Calculated properties

Cd8Se2Te3S3 (space group Pm, monoclinic); PBE; volume: 30.6 Å³ per atom
MgLaLuO4 (space group I4mm, tetragonal); SevenNet-0 (machine-learned potential); volume: 12.8 Å³ per atom
CdSe (space group Fm-3m); LDA; volume: 21.9 Å³ per atom; vs experiment: CdSe (P63mc): volume 28.05 Å³/atom (diffraction)
GeSc2Se2Te2 (space group I-4m2, tetragonal); PET-OMat-S (machine-learned potential); volume: 26.9 Å³ per atom
PtPdSn8 (space group C222, orthorhombic), +2% strain applied along the [100] axis; PET-OMat-S (machine-learned potential); volume: 25.1 Å³ per atom
lead metagermanate (space group Cm, monoclinic), +2% strain applied along the [100] axis; LDA; volume: 14.5 Å³ per atom; vs experiment: unstrained PbGeO3 (R-3): volume 17.08 Å³/atom (293 K, diffraction)
4H-germanium (space group P63/mmc, hexagonal), (10-10)-plane biaxial strain: +3%; Tersoff (force field); volume: 23.7 Å³ per atom; vs experiment: unstrained Ge (Fd-3m): volume 22.64 Å³/atom (298 K, diffraction)
FeGeSi (space group Fmmm, orthorhombic); MACE-MPA-0 (machine-learned potential); volume: 13.4 Å³ per atom
NbMoS4 (space group P-3m1, trigonal), (0001)-plane biaxial strain: +1.6%; r²SCAN+D3(BJ); volume: 19.1 Å³ per atom
Ru2CoNi (space group R-3m, rhombohedral); PBEsol; volume: 12.0 Å³ per atom
Ba3Ti2SnO9 (space group Cmmm); PBE; volume: 13.5 Å³ per atom
GeSnSTe (space group P4/mmm, tetragonal); PBE; volume: 26.5 Å³ per atom
cupric oxide (space group P42/mmc, tetragonal), -2% strain applied along the [110] axis; PBE; volume: 11.2 Å³ per atom; vs experiment: unstrained CuO (C2/c): volume 10.13 Å³/atom (diffraction)
ordered Ga0.5Al0.5P (space group P3m1, trigonal), under 20 GPa pressure; LDA; volume: 16.8 Å³ per atom
bcc iron; LDA; volume: 10.4 Å³ per atom; vs experiment: volume 11.78 Å³/atom (298 K, diffraction)
Hf2TaC2N (space group P-3m1, trigonal); PBEsol; volume: 11.5 Å³ per atom
lutetium monosulfide (space group P63/mmc, hexagonal); PBE; volume: 19.9 Å³ per atom; vs experiment: LuS (Fm-3m): volume 18.85 Å³/atom (diffraction)
FeCoPdNi (space group Pmmm, orthorhombic); PBEsol; volume: 11.8 Å³ per atom
TiTaNbCo9 (space group Amm2), -1% uniaxial strain along [100]; SevenNet-0 (machine-learned potential); volume: 11.9 Å³ per atom
Ga2AlN3 (space group Imm2, orthorhombic); PET-OMat-S (machine-learned potential); volume: 11.4 Å³ per atom
cubic aluminum nitride (space group F-43m, cubic), (110)-plane biaxial strain: -0.8%; PET-OMAD-S (machine-learned potential); volume: 10.4 Å³ per atom; vs experiment: unstrained AlN (P63mc): volume 10.43 Å³/atom (diffraction)
Li2PbSiO4 (space group Pmmm, orthorhombic); PBE+D3(BJ); volume: 10.5 Å³ per atom
ordered Ta0.5Nb0.5N (space group P-6m2, hexagonal); PET-OMat-S (machine-learned potential); volume: 11.0 Å³ per atom
ZrOHCl (space group Pmm2, orthorhombic); CHGNet 0.3.0 (machine-learned potential) (remark: doubtful: it relaxed to a cell whose proportions differ from the given one's by over 8%); volume: 14.0 Å³ per atom
In3AlP3As (space group Aem2), -1% uniaxial strain along [010]; SevenNet-0 (machine-learned potential); volume: 25.4 Å³ per atom
SnGe4SSe4 (space group C2/m), +1% biaxial strain in the (001) plane; rev-vdW-DF2; volume: 23.9 Å³ per atom
ordered Sn0.2Si0.8C (space group R3m, rhombohedral), (10-10)-plane biaxial strain: +0.75%; PET-MAD-S 1.6 (machine-learned potential); volume: 11.6 Å³ per atom
Ta3VSe10 (space group Amm2), at 1.5 GPa; PET-OMat-S+D3(BJ) (machine-learned potential); volume: 29.7 Å³ per atom
Li4CoF7 (space group F-43m, cubic), (001)-plane biaxial strain: -0.75%; PET-OMat-S (machine-learned potential); volume: 12.1 Å³ per atom
ordered Hf0.5Zr0.5Al3 (space group I4mm, tetragonal); PBEsol; volume: 16.9 Å³ per atom
LaBa2NbO6 (space group P4/mmm); PBEsol; volume: 16.4 Å³ per atom; vs experiment: LaBa2NbO6 (C2/m): volume 15.61 Å³/atom (300 K, diffraction)
Ca4FeWO8 (space group Cmmm, orthorhombic); PBE+U; volume: 13.5 Å³ per atom